Calculated properties

revTPSS gives Co in Fm-3m a volume of 10.5 Å³ per atom. Measurements on it find a volume of 11.13 Å³/atom (diffraction).
HSE06@PBE predicts that rubidium iodide (RbI) in Pm-3m (lattice fixed to that of CsI) has a calculated minimum vertical band gap of 4.238 eV. As measured, unstrained RbI (rock salt, Fm-3m) has a band gap of 6.3 eV (mostly low-temperature values).
SCAN gives BeGeBi2 in P3m1 (remark: doubtful: it includes the strain energy of another functional's geometry) a formation energy per atom of 0.27 eV atom⁻¹.
Stillinger-Weber (force field) gives Hg7S4Se3 in R3m a bulk modulus K of 61 GPa.